Simulation summary

As2 Ir1 Li1 O6 (R3) by PBEsol → bulk modulus 37 GPa
CdZn4O5 (C2/m) by MACE-MPA-0 (machine-learned potential) → bulk modulus 155 GPa
Ti2NiAl8 (P4/mmm) by PBEsol → bulk modulus 115 GPa
Cu6 S4 Se4 Sn1 W1 (Imm2) by PET-MAD-S 1.6 (machine-learned potential) → bulk modulus 56 GPa
Hg5S3SeTe (R3m) by PET-OMat-S (machine-learned potential) → bulk modulus 42 GPa
BaZn2AgGa (I4mm) by PET-OMAD-S (machine-learned potential) → bulk modulus 52 GPa
Al1 Ga1 Ni1 Pd1 (F-43m) by PBEsol → bulk modulus 171 GPa
gamma-CuBr (F-43m), at 0.5 GPa by PBEsol → bulk modulus 57 GPa [experiment: CuBr (F-43m): bulk modulus 36.6 GPa (powder, high-pressure neutron diffraction)]
As1 Cd1 Ga1 S1 (R3m) by LDA → bulk modulus 72 GPa
Au1 Cu1 Pd1 (I4mm) by SevenNet-l3i5 (machine-learned potential) → bulk modulus 147 GPa
Hf2 Rh1 Ti3 (R-3m) by PBEsol → bulk modulus 142 GPa
Bi2 Ge1 In4 S1 (I-42m) by PET-MAD-S 1.6 (machine-learned potential) → bulk modulus 42 GPa
N3 Ta2 V4 (C2/m) by HSE06 → bulk modulus 301 GPa
Hg1 N2 Sn1 (I-42d) by PBEsol+SOC → bulk modulus 128 GPa
Al2 Te3 (Imm2) by PBEsol → bulk modulus 26 GPa
Mg2 O1 Ra1 S2 (Immm) by PBEsol → bulk modulus 63 GPa
Be2 S4 Se1 Zn3 (I-4m2) by PBE0 → bulk modulus 81 GPa
RbLiCdSe2 (I-4m2) by PBEsol → bulk modulus 24 GPa
Sc1 Zr4 (I4/m) by HSE06 → bulk modulus 83 GPa
ordered Ba$_{0.8}$Ca$_{0.2}$Se (I4/mmm) by PBEsol → bulk modulus 41 GPa
In4GeS3 (I4/mmm) by HSE06 → bulk modulus 66 GPa
K1 O1 Tl1 (R-3m) by LDA → bulk modulus 28 GPa
Au1 La1 N1 (P4/nmm) by PBEsol → bulk modulus 126 GPa
HfZrGe2Sb2 (Imma) by PET-OMAD-S (machine-learned potential) → bulk modulus 102 GPa